Computed values

Formula	Space group	System	Functional	Remark	Result	measured
NiWO<sub>4</sub>	P2/c	(100) in-plane biaxial strain of -3%	GGA-PBEsol	not the ground state	volume 10.1 Å³ per atom	unstrained NiWO4 (P2/c): volume = 10.65 Å³/atom (diffraction)
Sc<sub>3</sub>In<sub>2</sub>N<sub>5</sub>	I4/mmm	-	HSE	-	computed band gap 1.47 eV	-
TiRu2	P-6m2	-	LDA	-	density of states within about 0.2 eV of the Fermi level 1.190 states/eV per atom	-
Zr<sub>2</sub>MoAu	P4/mmm	-	HSEsol	-	bulk modulus 157 GPa	-
CsAgH<sub>3</sub>	I4/mmm	-	BEEF-vdW	-	computed smallest direct gap 2.244 eV	-
Ti<sub>3</sub>HfCN<sub>3</sub>	P4/mmm	-	GFN1-xTB (tight binding)	-	volume 9.7 Å³ per atom	-
Zr<sub>4</sub>V<sub>2</sub>CN<sub>5</sub>	P3m1	-	r²SCAN	-	density of states within about 0.4 eV of the Fermi level 0.436 states/eV per atom	-
Ge<sub>5</sub>Si	P3m1	-	r²SCAN+rVV10	-	computed smallest direct gap 0.706 eV	-
Ni<sub>2</sub>ScGe<sub>2</sub>	I4/mmm	-	MACE-MPA-0 (machine-learned potential)	without LO-TO splitting	highest zone-center phonon 252 cm⁻¹	-
Ta<sub>2</sub>GaC	R-3m	-	r²SCAN	-	density of states within about 0.2 eV of the Fermi level 0.459 states/eV per atom; mean Fermi velocity 5.238 10⁵ m/s; Drude plasma energy (mean over directions) 5.341 eV; Drude plasma energy (in the basal plane) 5.441 eV; Drude plasma energy (along c) 5.137 eV; resistivity times mean free path, ρλ (mean over directions) 11.02 10⁻¹⁶ Ω m²	-
SbAs<sub>3</sub>O<sub>4</sub>F<sub>4</sub>	P1	-	SevenNet-l3i5+D3(BJ) (machine-learned potential)	-	shear modulus (Hill average) 8.49 GPa; Young's modulus (Hill average) 20.83 GPa; highest zone-centre vibration of the computed cell 768.6 cm⁻¹; energy of mixing from AsOF and SbOF in the P21 structure 6.887 meV/atom; Poisson's ratio (Hill average) 0.227	-
Co<sub>2</sub>NiIn<sub>2</sub>	R3m	-	PET-OMat-S (machine-learned potential)	-	lowest optical phonon at the zone centre (negative if imaginary) 111.4 cm⁻¹	-